We ran r2SCAN+rVV10 on Cs2AgBiCl6 double perovskite (space group No. 225) and found that its volume per atom is 30.8 Å3/atom. Experiment gives it a volume of 31.43 Å³/atom (293 K, diffraction).
We ran r²SCAN on monoclinic Ba3V4O13 (space group No. 15) and found that its rigidity modulus is 15 GPa and its modulus of elasticity is 41 GPa.
We ran r²SCAN on BaSrHfZrO6 (space group F-43m) and found that its total magnetic moment per atom is 0.00 μB/atom.
We ran r2SCAN's bands fitted to HSE06's (without spin-orbit coupling) on triclinic Cu2InGaTeS3 (space group No. 1) (temperature: 600, bands: hse06, carriers: holes, doping: 19) and found that its HSE06 bandgap used in the calculation is 1.39 eV.
When orthorhombic SnTa2Se4 (space group No. 44) is calculated with r2SCAN+rVV10, the bulk modulus is 52 GPa.
We ran r²SCAN on CuAl5Se8 (space group F-43m) and found that its rigidity modulus is 38 GPa and its modulus of elasticity is 97 GPa.
We ran r2SCAN+rVV10 on a (40-1)-oriented monoclinic AgCuZrTe3 surface (space group No. 12) and found that its γ_surf is 0.35 J/m^2.
When trigonal Tm6MnSn2S14 (space group No. 143) is calculated with r²SCAN, the formation energy per atom is -1.74 eV/atom.
We ran r²SCAN on tetragonal La5As4S (space group No. 87) and found that its volume per atom is 28.9 Å3/atom.
When the (101) surface of NiAuGa4 (space group P4/mmm) (no spin) is calculated with r²SCAN, the γ_surf is 1.02 J/m^2.
We ran r²SCAN on rhombohedral VMnCo4Si2 (space group No. 166) and found that its density is 7.46 g/cm^3, its formation energy with respect to competing phases is 8 meV atom⁻¹, its cohesive energy (E_coh) is 5.01 eV/atom and its density of states at the Fermi energy is 0.43 per eV per atom.
When a (10-2)-oriented monoclinic U2V2O11 surface (space group No. 14) is calculated with r²SCAN, the γ_surf is 0.38 J/m^2.
We ran r2SCAN+U on monoclinic FePO4·H2O (space group No. 15) and found that its bulk modulus is 74 GPa.
We ran r²SCAN on the (01-12) surface of alpha-AlF3 (space group R-3c) and found that its ionization potential (IP) is 10.03 eV.
When orthorhombic Tb2SeS2 (space group No. 71) (temperature: 300) is calculated with GGA-PBEsol, the largest eigenvalue of the κ_l tensor at 300 K (Peierls–Boltzmann equation, DFT-PBEsol) is 6.64 W/(m·K), the average lattice thermal conductivity of the isotopically pure crystal at 300 K (BTE, PBEsol) is 5.45 W/(m·K), the relative contribution of four-phonon processes to the scattering of heat-carrying modes at 300 K, from the Boltzmann transport equation with the PBEsol functional is 15.9 %, the phonon mean free path at 50% cumulative lattice thermal conductivity at 300 K (BTE, PBEsol) is 40.8 nm, the PBEsol lattice thermal conductivity κ_a at T = 300 K from the Peierls–Boltzmann equation is 6.64 W/(m·K) and the κ_ph,b (300 K, PBEsol BTE) is 6.32 W/(m·K).
We ran r²SCAN on hexagonal Ti2Mn3Ge (space group No. 194) and found that its metric chroma (C*) is 2, its L* is 78, its red–green coordinate a* is 2, its b* value is 1, its minimum ħω_p over polarizations is 1.87 eV and its plasma frequency anisotropy ω_p,mid/ω_p,max along the principal axes is 0.71.